DFT results

We ran DFT (r2SCAN) on monoclinic ordered CuAlSe0.5S1.5 (space group C2, No. 5) and found that its position of the strongest Raman peak is 293 cm⁻¹, its percentage of the total Raman spectral area in the strongest line is 45, its scattering efficiency per unit path length and solid angle of the strongest Raman peak is 950 ×10⁻⁹ per cm per sr, its Raman efficiency summed over all modes is 2100 ×10⁻⁹ per cm per sr and its orientationally averaged clamped-ion permittivity is 6.23.
We ran DFT (r2SCAN) on monoclinic SrCuGaF6 (strontium copper gallium fluoride) (space group C2, No. 5) and found that its position of the strongest Raman peak is 537 cm⁻¹, its percentage of the total Raman spectral area in the strongest line is 28, its scattering efficiency per unit path length and solid angle of the strongest Raman peak is 37 ×10⁻⁹ per cm per sr, its Raman efficiency summed over all modes is 130 ×10⁻⁹ per cm per sr and its orientationally averaged clamped-ion permittivity is 2.33.
We ran DFT (r2SCAN) on triclinic BaAl2(P2O7)2 (space group P-1, No. 2) and found that its position of the strongest Raman peak is 1131 cm⁻¹, its percentage of the total Raman spectral area in the strongest line is 14, its scattering efficiency per unit path length and solid angle of the strongest Raman peak is 16 ×10⁻⁹ per cm per sr, its Raman efficiency summed over all modes is 120 ×10⁻⁹ per cm per sr and its orientationally averaged clamped-ion permittivity is 2.53.
We ran DFT (r2SCAN) on alpha-AgGaO2 and found that its position of the strongest Raman peak is 670 cm⁻¹, its percentage of the total Raman spectral area in the strongest line is 96, its scattering efficiency per unit path length and solid angle of the strongest Raman peak is 200 ×10⁻⁹ per cm per sr, its Raman efficiency summed over all modes is 210 ×10⁻⁹ per cm per sr and its orientationally averaged clamped-ion permittivity is 5.57.
We ran DFT (r2SCAN) on clinoenstatite (MgSiO3) (space group P21/c) and found that its position of the strongest Raman peak is 1011 cm⁻¹, its percentage of the total Raman spectral area in the strongest line is 14, its scattering efficiency per unit path length and solid angle of the strongest Raman peak is 10 ×10⁻⁹ per cm per sr, its Raman efficiency summed over all modes is 71 ×10⁻⁹ per cm per sr and its orientationally averaged clamped-ion permittivity is 2.74. As measured, MgSiO3 (Pbca) has an electronic permittivity of 2.76 (along a, 60 K, polarised infrared reflectance).
When hexagonal YRh3Si2 (yttrium rhodium silicide) (space group P6/mmm, No. 191) is calculated with DFT (r2SCAN), the position of the strongest Raman peak is 337 cm⁻¹.
When monoclinic CuAsO2 (space group C2, No. 5) is calculated with DFT (r2SCAN), the position of the strongest Raman peak is 772 cm⁻¹, the percentage of the total Raman spectral area in the strongest line is 33, the scattering efficiency per unit path length and solid angle of the strongest Raman peak is 1000 ×10⁻⁹ per cm per sr, the Raman efficiency summed over all modes is 3100 ×10⁻⁹ per cm per sr and the orientationally averaged clamped-ion permittivity is 4.70.
We ran DFT (r2SCAN) on monoclinic Ag2VO2(PO4) (space group C2/m, No. 12) and found that its position of the strongest Raman peak is 791 cm⁻¹, its percentage of the total Raman spectral area in the strongest line is 29, its scattering efficiency per unit path length and solid angle of the strongest Raman peak is 1500 ×10⁻⁹ per cm per sr, its Raman efficiency summed over all modes is 5200 ×10⁻⁹ per cm per sr and its orientationally averaged clamped-ion permittivity is 4.59.